Q: What does DFT-LDA give for the (001) facet of sodium antimonite (NaSbO$_2$) (C2/c, #15) (d$_{slab}$ = 8.7 Å)?
A: The calculated smallest direct gap is 1.766 eV.

Experimentally, BN (hexagonal layered, P63/mmc) has a smallest direct gap of 6.36 eV (film, 300 K, photocurrent excitation spectroscopy).
Q: What does LDA (VWN) give for a freestanding sheet of boron nitride (BN) (Fmm2, #42) (2-layer-thick film)?
A: The calculated smallest direct gap is 4.208 eV.

Task: estimate the hybrid DFT (HSE06) result for Ba2LaNbO6 (C2/m).
Answer: calculated smallest direct gap 4.554 eV

When Ga3AlN4 (alloy, P63mc) is measured, the band gap is 3.95 eV (film, 106 nm, 300 K, spectroscopic ellipsometry).
Q: What does HSE06@PBE give for the (11-20) facet of Ga$_3$AlN$_4$ (P3m1, #156) (d$_{slab}$ = 6.4 Å)?
A: The calculated smallest direct gap is 3.158 eV.

Task: estimate the PBE0@PBE result for Sn$_2$SSe$_3$ (P2$_1$/m, #11).
Answer: calculated smallest direct gap 2.144 eV

Q: What does DFT (PBEsol) give for NaMgAs (P4/nmm, #129)?
A: The calculated smallest direct gap is 1.000 eV.

As measured, bulk InSb (cubic, F-43m) has a band gap of 0.18 eV (300 K).
Q: What does DFT-LDA give for the (110) facet of indium(III) antimonide (InSb) (d$_{slab}$ = 9.2 Å)?
A: The calculated smallest direct gap is 0.820 eV.

Task: estimate the HSE06@PBE result for a freestanding sheet of In$_2$SeS (R3m, #160) (2-layer-thick film).
Answer: calculated smallest direct gap 1.907 eV

Q: What does PBE0@PBE give for the (010) facet of HZO (HfZrO$_4$) (Pmmn, #59) (d$_{slab}$ = 5.3 Å)?
A: The calculated smallest direct gap is 4.984 eV.

Experiment gives bulk SnO2 (rutile, P42/mnm) a band gap of 3.5 eV.
Q: What does HSE06@PBE give for the (0001) surface of SnO2 (P3121) (8.3 Å film)?
A: The calculated smallest direct gap is 3.464 eV.

As measured, bulk ZnSe (wurtzite, P63mc) has a band gap of 2.8 eV.
Q: What does HSEsol give for the (10-10) surface of wurtzite ZnSe (P63mc) (10.3 Å film)?
A: The calculated smallest direct gap is 2.756 eV.

Experiment gives bulk Sn3N4 (γ, spinel, Fd-3m) a band gap of 1.55 eV.
Task: estimate the hybrid DFT (HSE06) result for the (0001) surface of beta-Sn3N4 (P63/m) (6.9 Å film).
Answer: calculated smallest direct gap 0.960 eV

Experimentally, bulk AgBr (phase not stated) has a smallest direct gap of 4.44 eV (4.2 K, exciton peak plus binding energy, optical absorption).
Q: What does HSE06@PBE give for the (001) surface of rock-salt AgBr (Fm-3m) (11.7 Å film)?
A: The calculated smallest direct gap is 3.480 eV.

Task: estimate the GLLB-SC result for Ge$_5$Si (P3m1, #156).
Answer: calculated smallest direct gap 0.229 eV

Measurements on bulk GeO2 (rutile, P42/mnm) find a band gap of 4.68 eV (10 K, optical absorption).
Task: estimate the DFT (r2SCAN) result for the (100) facet of germania (GeO$_2$) (P4$_3$2$_1$2, #96) (d$_{slab}$ = 10.0 Å).
Answer: calculated smallest direct gap 3.740 eV

Q: What does PBE+D3(BJ) give for a freestanding sheet of Sn$_3$Se$_4$S$_2$ (P-1, #2) (2-layer-thick film)?
A: The calculated smallest direct gap is 0.950 eV.